* K₂PdSe₁₀ (potassium palladium selenide) [Pbam]: optB86b-vdW average volume per atom 29 Å³ per atom
* spinel CuV₂S₄: revTPSS average volume per atom 17 Å³ per atom
* half-Heusler TiPtSn: optB86b-vdW average volume per atom 20 Å³ per atom; vs measured: volume 19.48 Å³/atom (diffraction)
* alpha-hexaboron monoxide: B3LYP average volume per atom 7 Å³ per atom; vs measured: volume 7.37 Å³/atom (diffraction)
* antimony telluride iodide [C2/m]: r2SCAN+rVV10 average volume per atom 36 Å³ per atom; vs measured: volume 34.63 Å³/atom (diffraction)
* calcium subnitride [R3̄m]: r2SCAN+D3 average volume per atom 23 Å³ per atom; vs measured: volume 24.02 Å³/atom (298 K, diffraction)
* B1 zirconium(III) nitride: optB88-vdW average volume per atom 12 Å³ per atom; vs measured: volume 11.99 Å³/atom (diffraction)
* FeSi-type OsSi [P213]: optB86b-vdW average volume per atom 14 Å³ per atom; vs measured: volume 13.22 Å³/atom (diffraction)
* FeTe₂O₅Br [P2₁/c]: AM05 average volume per atom 17 Å³ per atom; vs measured: volume 16.67 Å³/atom (291 K, diffraction)
* lithium indium disulfide [Pna2₁]: GGA-PBE average volume per atom 23 Å³ per atom; vs measured: volume 22.43 Å³/atom (diffraction)
* sulvanite Cu3NbSe4 [P-43m]: SCAN average volume per atom 22 Å³ per atom
* rhombohedral SbI3 [R-3]: rVV10 average volume per atom 42 Å³ per atom; vs measured: volume 42.20 Å³/atom (diffraction)